Compound, Symmetry, experimental value, Theory, Result
BaSrTi2O6, R3m, "BaSrTi2O6 (alloy, Pm-3m): smallest direct gap 3.96 eV (film, optical transmittance)", HSE, calculated least direct gap 3.72 eV
Ca2CuZn2P3, "P63/mmc, hexagonal", -, HSE, calculated least direct gap 1.28 eV
diiodine pentoxide, "Fdd2, orthorhombic", -, HSE, calculated least direct gap 4.85 eV
CsRbLu2O4, Pnma, -, HSE, calculated least direct gap 4.62 eV; density 7.69 g/cm³; energy above competing phases 8 meV/atom
TlFeSe2, "C2/m, monoclinic", -, r²SCAN, calculated least direct gap 1.20 eV
Pb2TiReO6, "I4/m, tetragonal", -, r²SCAN, calculated least direct gap 0.82 eV
RaHfF6, "Fm-3m, cubic", -, PBE0, calculated least direct gap 9.63 eV; density 4.18 g/cm³; energy above competing phases -23 meV/atom
RbAuCl3, "P21/c, monoclinic", -, HSE, calculated least direct gap 1.30 eV; calculated band gap with spin-orbit coupling 1.22 eV
Sc4I3Cl3, Cm, -, HSE, calculated least direct gap 1.07 eV
NaAgI2, P4/nmm, -, r²SCAN, calculated least direct gap 3.22 eV
CsAlTeS, "Immm, orthorhombic", -, HSE, calculated least direct gap 3.29 eV
alpha-PdCl2, Pnnm, -, r²SCAN+rVV10, calculated least direct gap 1.45 eV